Simulation summary

- YBi₂O₄I (P4/mmm): DFT-r2SCAN magnetization M 0.00 μB per atom
- AlF3 (Cmmm): DFT-HSE06 calculated E_gap 10.02 eV [expt.: AlF3 (R-3c): band gap 11.0 eV (approximate value)]
- Nb₅AuBeAl (Fmmm): DFT-r2SCAN formation energy per atom -0.19 eV/atom
- RbAuBr₄ (rubidium tetrabromoaurate(III)) (C2/c): r2SCAN+rVV10 atomic volume 32.6 Å³ per atom [expt.: RbAuBr4 (P21/c): volume 33.87 Å³/atom (diffraction)]
- TiTaO₄ (I4̄m2): DFT-r2SCAN atomic volume 12.5 Å³ per atom
- BiTaO₃S (Cmcm): DFT-HSE06 calculated E_gap 1.33 eV
- MnVCl₅ (C2/m): r2SCANh largest site-resolved magnetic moment 4.44 μ_B, spontaneous magnetization 0.47 T, FM stabilisation energy against the most favourable competing order 1 meV per magnetic atom
- PaOClF₂ (Pnma): r2SCAN+rVV10 calculated density 5.54 g/cc, atomisation energy per atom 6.08 eV/atom
- La₂CoGeSb (P4/nmm): DFT-r2SCAN (remark: the magnetic order is undecided) magnetization M 0.36 μB per atom
- MnUF7 (Imma): r2SCAN+U formation energy per atom -3.51 eV/atom
- TiBH (R3̄m): DFT-PBE atomic volume 7.9 Å³ per atom
- LiErSe2 (R-3m): DFT-HSE06 (remark: 4f levels left out) calculated E_gap 2.34 eV